Simulation summary

1. Nb$_{6}$IrAl in #200: HSE06 formation energy -0.42 eV atom⁻¹
2. Ti$_{5}$In in #189, biaxial ε$_{∥}$ = +0.5%, (0001) plane: PBEsol calculated bandgap 0.00 eV
3. K$_{2}$ScSbTe$_{3}$S in #6: SevenNet-0+D3(BJ) (machine-learned potential) formation energy -1.00 eV atom⁻¹
4. Al$_{4}$BAs$_{5}$ in #160: r²SCAN (remark: without LO-TO splitting) highest Γ-point phonon frequency 632 cm^-1
5. TaMo$_{5}$Ir$_{2}$ in #115: vdW-DF (remark: doubtful: it includes the strain energy of another functional's geometry) formation energy -0.15 eV atom⁻¹
6. ZrTi$_{2}$VGe$_{2}$ in #99: r²SCAN calculated bandgap 0.00 eV
7. ordered Mg$_{0.2}$Cd$_{0.8}$O in #87, biaxial ε$_{∥}$ = +2%, (100) plane: PBEsol mean atomic volume 12.5 A^3/atom
8. BaCa$_{2}$Pb$_{3}$S$_{6}$ in #12: r²SCAN formation energy -1.55 eV atom⁻¹
9. Cu$_{2}$SiS$_{3}$ in #36, ε_[100] = +1%, uniaxial: LDA mean atomic volume 16.7 A^3/atom
10. In$_{3}$Ga$_{5}$P$_{2}$As$_{6}$ in #160, biaxial ε$_{∥}$ = -0.8%, (0001) plane: PBEsol elastic strain energy 1.349 meV per atom, mean in-plane stress (negative in compression) -1.138 GPa
11. CsScTe$_{2}$ in #166: SevenNet-l3i5 (machine-learned potential) frequency of the lowest Γ-point optical mode (negative values denote imaginary frequencies) 45.49 cm^-1
12. Ge$_{7}$C in #38: r²SCAN density of states N(E) averaged over approximately E$_{F}$ ± 0.2 eV 0.097 states/eV per atom
13. Heusler HfCu2Al in Fm-3m: PET-OMat-S (machine-learned potential) mean atomic volume 14.9 A^3/atom
14. ordered Ta$_{0.5}$Nb$_{0.5}$C in #187: r²SCAN calculated bandgap 0.00 eV
15. ordered In$_{0.2}$Al$_{0.8}$Sb in #119, biaxial ε$_{∥}$ = -2.4%, (001) plane: HSE06 calculated minimum direct energy gap 1.765 eV
16. normal spinel Zn$_{2}$SnO$_{4}$, using the Zn$_{2}$PbO$_{4}$ cell parameters: MACE-MPA-0 (machine-learned potential) (remark: without LO-TO splitting) highest Γ-point phonon frequency 576 cm^-1; vs measured: unstrained Zn2SnO4 (inverse spinel, Fd-3m): highest zone-centre phonon = 667 cm⁻¹ (ceramic, 300 K, Raman spectroscopy)